First-principles data

When silver potassium carbonate (KAgCO3) in Ibca is calculated with r2SCAN, the atomic volume is 14.3 Å³/atom. Experiment gives KAgCO3 (Ibca) a volume of 14.58 Å³/atom (293 K, diffraction).
When Pt2 Rh1 in Immm is calculated with r2SCAN, the atomic volume is 14.9 Å³/atom.
We ran r2SCAN on Sc3NiC4 in Immm and found that its atomic volume is 11.1 Å³/atom.
When As1 Se4 Y5 in Immm is calculated with r2SCAN+rVV10, the atomic volume is 23.8 Å³/atom.
When Cd1 Cu2 S2 Se2 Si1 in C2 is calculated with r2SCAN+rVV10, the atomic volume is 20.4 Å³/atom.
We ran r2SCAN on Ba1 Ge1 In2 Pd1 in I4mm and found that its atomic volume is 25.0 Å³/atom.
We ran r2SCAN on Ni9GaB8 in Cmcm and found that its atomic volume is 8.5 Å³/atom.
We ran r2SCAN+rVV10 on Bi2 La4 O1 in Cmcm (no spin) and found that its atomic volume is 29.6 Å³/atom.